DFT results

Sr2BiCl2 [I4/mmm] by PBEsol => bulk modulus 30 GPa
Sr₆Te₂S₃Se [C2] by HSE06 (remark: doubtful) => mean electron effective mass 0.39 m_e
BeSnPAs [I2₁2₁2₁] by PET-OMat-S (machine-learned potential) => lowest optical phonon at the zone centre (negative if imaginary) 89.81 cm⁻¹, mean lattice thermal conductivity at 300 K 21.55 W/(m K), mean lattice thermal conductivity at 300 K with a single isotope of each element 22.88 W/(m K)
NaHf₂N₃ [P-3m1], -0.5% (0001) biaxial strain by vdW-DF3-opt2 (remark: without LO-TO splitting) => highest zone-center phonon frequency 640 cm-1
ScGaN2 [R3m] by PET-OMat-S (machine-learned potential) (remark: without LO-TO splitting) => highest zone-center phonon frequency 668 cm-1
Ti3GaC [Cmcm] by r2SCAN-L => density of states within about 0.2 eV of the Fermi level 0.663 states/eV per atom
WMo₂Si₆ [C222] by PBEsol+DMFT => largest lasting moment of a d shell in the paramagnet 0.000 μB, largest instantaneous moment of a d shell 1.675 μB
Hf₂TaTiN₂ [Amm2] by LDA (remark: doubtful: it includes the strain energy of another functional's geometry) => formation energy -1.46 eV/atom
NbNiAs [P-62m], constrained to the MoNiAs lattice by HSE06 => density of states within about 0.2 eV of the Fermi level 0.378 states/eV per atom
CsRbLiGaH₆ [P3m1] by r2SCAN (remark: without LO-TO splitting) => highest zone-center phonon frequency 1452 cm-1
Y2GeO5 [Cmc21], +1% biaxial strain in the (001) plane by PBEsol => calculated smallest direct gap 2.332 eV
indium(I) bromide (InBr) [Fm-3m] by r2SCAN => volume 36.4 Å³/atom; vs experiment: InBr (Cmcm): volume = 32.67 Å³/atom (diffraction)
YAgOSe [P4/nmm] by MACE-MPA-0 (machine-learned potential) => lowest optical phonon at the zone centre (negative if imaginary) 25.93 cm⁻¹
LaLuZrGa₂ [F222] by vdW-DF-C09 => density of states within about 0.4 eV of the Fermi level 1.048 states/eV per atom
ScPd₄Au [F-43m] by PBEsol+SOC => calculated band gap 0.00 eV
Rb2KNbO4 [I-42m] by SevenNet-l3i5+D3(BJ) (machine-learned potential) => lowest optical phonon at the zone centre (negative if imaginary) 54.68 cm⁻¹
PdIrGeSi [P4mm] by HSE06 => calculated band gap 0.00 eV
aluminum vanadate (AlVO₄) [Cmcm] by r2SCAN => volume 10.8 Å³/atom
Rb₃NbSeTe₃ [R3m], -1.2% (0001) biaxial strain by GW (G₀W₀@r2SCAN) => calculated smallest direct gap 2.609 eV
LiMgH₃ [R3c], +2.25% [11-20]/[1-100] shear strain by HSE06+BSE => refractive index at 589 nm with excitons 2.219
Ba₂Ag₅LaSe₅S [Cm], +1% (010) biaxial strain by r2SCAN => energy relative to the unstrained cell 1.353 meV/atom, mean in-plane stress, positive in tension 0.818 GPa
CdPb5Se3Te3 [P3m1] by PBEsol (remark: without LO-TO splitting) => highest zone-center phonon frequency 139 cm-1
BiGaF₆ [R-3], -1% (11-20) biaxial strain by PBE0+SOC => calculated smallest direct gap 6.690 eV
β-tellurium trioxide, uniaxially strained by +1.5% along [0001] by r2SCAN => mean transverse strain -0.646 %